First-principles data

Formula	Symmetry	Theory	Result	measured
Ta₄V₂Si₃C₃	C2/c	r²SCAN	largest on-site spin moment (sphere-integrated) 0.30 Bohr magnetons	-
FeRhNbO₆	P4₂nm	r2SCAN+U	largest on-site spin moment (sphere-integrated) 3.96 Bohr magnetons; energy by which the best altermagnetic configuration is favored over the best non-altermagnetic one -16 meV per magnetic atom	-
Mg₂CrTaO₆	P2₁/m	r2SCAN+U	largest on-site spin moment (sphere-integrated) 2.44 Bohr magnetons; energy by which the best altermagnetic configuration is favored over the best non-altermagnetic one -2.7 meV per magnetic atom	-
GdCuS2	P21/c	r²SCAN	largest on-site spin moment (sphere-integrated) 6.97 Bohr magnetons; average spin splitting within 1 eV below the valence band maximum 0.009 eV; average spin splitting within 1 eV above the conduction band minimum 0.011 eV	-
TlMnSbI6	P312	r2SCAN+U+rVV10	largest on-site spin moment (sphere-integrated) 4.62 Bohr magnetons	-
Ag₂Cr₃TaS₈	Pmna	r²SCAN	largest on-site spin moment (sphere-integrated) 2.79 Bohr magnetons; energy by which the best altermagnetic configuration is favored over the best non-altermagnetic one -19 meV per magnetic atom	-
V₃Sn	Cmcm	r²SCAN	largest on-site spin moment (sphere-integrated) 0.95 Bohr magnetons; average spin splitting within 1 eV below the valence band maximum 0.101 eV; average spin splitting within 1 eV above the conduction band minimum 0.14 eV; maximum current spin polarization 11 %; energy by which the best altermagnetic configuration is favored over the best non-altermagnetic one -19 meV per magnetic atom	-
Zr₂FeCu	P4/mmm	r²SCAN	largest on-site spin moment (sphere-integrated) 1.92 Bohr magnetons	-
Ti₂Mn₂C₃	C2/m	r²SCAN	largest on-site spin moment (sphere-integrated) 2.49 Bohr magnetons	-
LaMnFeP₂	I-4m2	r²SCAN	largest on-site spin moment (sphere-integrated) 3.09 Bohr magnetons	-
MnMo₂F₁₂	P-1	r2SCAN+U+rVV10	largest on-site spin moment (sphere-integrated) 4.22 Bohr magnetons	-
La₁₀In₃Sb₃	P-62m	r²SCAN	largest on-site spin moment (sphere-integrated) 0.19 Bohr magnetons	-
Na₄CrIr₃S₈	R-3m	r²SCAN	largest on-site spin moment (sphere-integrated) 2.80 Bohr magnetons	-
Zn₃V₄(PO₄)₆	P-1	r2SCAN+U	largest on-site spin moment (sphere-integrated) 1.51 Bohr magnetons	-
CeTe₂	P4/nmm	r2SCAN+rVV10	largest on-site spin moment (sphere-integrated) 1.03 Bohr magnetons	ordered moment = 0.98 μB (for Ce, neutron powder diffraction)
Sr₂Cr₂O₇	C2/m	r2SCAN+U	largest on-site spin moment (sphere-integrated) 0.79 Bohr magnetons	-
V2S9	C2/c	r2SCAN+rVV10	largest on-site spin moment (sphere-integrated) 0.71 Bohr magnetons	-
ScNiRh₄Ga₂	P4/mmm	r²SCAN	largest on-site spin moment (sphere-integrated) 1.10 Bohr magnetons	-
Bi₃Mn₂O₇	P2₁	r2SCAN+U	largest on-site spin moment (sphere-integrated) 4.07 Bohr magnetons; average spin splitting within 1 eV below the valence band maximum 0.029 eV; average spin splitting within 1 eV above the conduction band minimum 0.016 eV	-
MgNiI₄	P2/m	r2SCAN+U+rVV10	largest on-site spin moment (sphere-integrated) 1.55 Bohr magnetons	-
Ruddlesden–Popper Na₂Gd₂Ti₃O₁₀	-	r²SCAN	largest on-site spin moment (sphere-integrated) 6.91 Bohr magnetons	-
BaMn(BO₃)₂	R-3	r2SCAN+U	largest on-site spin moment (sphere-integrated) 2.65 Bohr magnetons	-
Y₆PdAl	I4/mmm	r²SCAN	largest on-site spin moment (sphere-integrated) 0.39 Bohr magnetons	-
BaCoTaO₅	C2/c	r2SCAN+U	largest on-site spin moment (sphere-integrated) 2.85 Bohr magnetons	-
Ti₅MoMn₄	P4/mmm	r²SCAN	largest on-site spin moment (sphere-integrated) 3.12 Bohr magnetons	-
Sc₂PuBr₆	C2/m	r2SCAN+rVV10	largest on-site spin moment (sphere-integrated) 5.28 Bohr magnetons	-
Ti₈Nb₂Rh	C2/m	r²SCAN	largest on-site spin moment (sphere-integrated) 0.41 Bohr magnetons	-
K₃Fe₂Cl₉	P-3m1	r2SCAN+U+rVV10	largest on-site spin moment (sphere-integrated) 3.96 Bohr magnetons	-
Mn₂SnF₈	C2/m	r2SCAN+U	largest on-site spin moment (sphere-integrated) 4.25 Bohr magnetons	-
NaFeGe2O6	C2/c	r2SCAN+U	largest on-site spin moment (sphere-integrated) 3.98 Bohr magnetons	ordered moment = 3.857 μB (for Fe, 1.5 K, neutron powder diffraction)
Fe₅NiIr₄	P4/mmm	r²SCAN	largest on-site spin moment (sphere-integrated) 3.29 Bohr magnetons	-
K₃Ce₂VSe₆	C2/m	r2SCAN+rVV10	largest on-site spin moment (sphere-integrated) 2.42 Bohr magnetons	-